crystal & symmetry & method & result & experiment \\
\hline
Hf$_{2}$O & P$\bar{3}$m1, no. 164 & hybrid DFT (HSE06) & mean atomic volume 15.3 Å³ per atom & - \\
MnPdCl$_{6}$ & R$\bar{3}$, no. 148 & PBE+U & enthalpy of formation -0.92 eV atom⁻¹ & - \\
Ba$_{2}$Mg$_{4}$Cd$_{13}$ & R3m, no. 160 & DFT (r2SCAN) & density ρ 6.62 g/cm3; cohesive energy of the solid 1.54 eV atom⁻¹; electronic DOS g(E$_{F}$) 0.38 per eV per atom & - \\
CoF$_{4}$ & C2/c, no. 15 & r2SCAN+U & maximum atomic magnetic moment μ$_{max}$ 2.30 Bohr magnetons; magnetisation μ$_{0M}$ 0.00 T; energy of the lowest non-ferromagnetic order relative to the ferromagnetic state -3 meV per magnetic atom & - \\
Cs2TlTaS4 & I-42m & r2SCAN+rVV10 & enthalpy of formation -1.26 eV atom⁻¹ & - \\
Na$_{2}$TiO$_{3}$ & C2/c, no. 15 & DFT (r2SCAN) & mean atomic volume 10.9 Å³ per atom & - \\
CuGaGeS$_{4}$ & I$\bar{4}$, no. 82 & hybrid DFT (HSE06) & calculated E$_{gap}$ 2.88 eV & - \\
Ruddlesden–Popper K$_{2}$NiF$_{4}$ & - & r2SCAN+U & mean atomic volume 15.0 Å³ per atom & volume = 15.06 Å³/atom (diffraction) \\
SrPbTe$_{2}$ & R$\bar{3}$m, no. 166 & DFT (r2SCAN) & density ρ 6.25 g/cm3; decomposition energy ΔE$_{d}$ (compound minus competing phases) 24 meV atom⁻¹; cohesive energy of the solid 3.54 eV atom⁻¹ & - \\
CaRhIrAs$_{2}$ & I$\bar{4}$m2, no. 119 & DFT (r2SCAN) & enthalpy of formation -0.74 eV atom⁻¹ & - \\
Hf$_{5}$TaTe$_{2}$S & Amm2, no. 38 & DFT (PBE) & mean atomic volume 20.2 Å³ per atom & - \\
B2 MnZn & Pm$\bar{3}$m, no. 221 & DFT (PBE) & mean atomic volume 13.8 Å³ per atom & volume = 14.47 Å³/atom (diffraction) \\
RbFeO$_{2}$ & Ima2, no. 46 & r2SCAN+U & maximum atomic magnetic moment μ$_{max}$ 3.66 Bohr magnetons; magnetisation μ$_{0M}$ 0.00 T; energy of the lowest non-ferromagnetic order relative to the ferromagnetic state -338 meV per magnetic atom & RbFeO2 (Pbca): ordered moment = 3.925 μB (for Fe, neutron powder diffraction) \\
LiOCN & R3m, no. 160 & DFT (r2SCAN) & mean atomic volume 10.8 Å³ per atom & - \\
AuCrS2 & P63/mmc & DFT (r2SCAN) & density ρ 6.74 g/cm3; cohesive energy of the solid 3.96 eV atom⁻¹ & - \\
Heusler SnPd$_{2}$Dy & - & DFT (PBE) & mean atomic volume 19.6 Å³ per atom & volume = 18.97 Å³/atom (diffraction) \\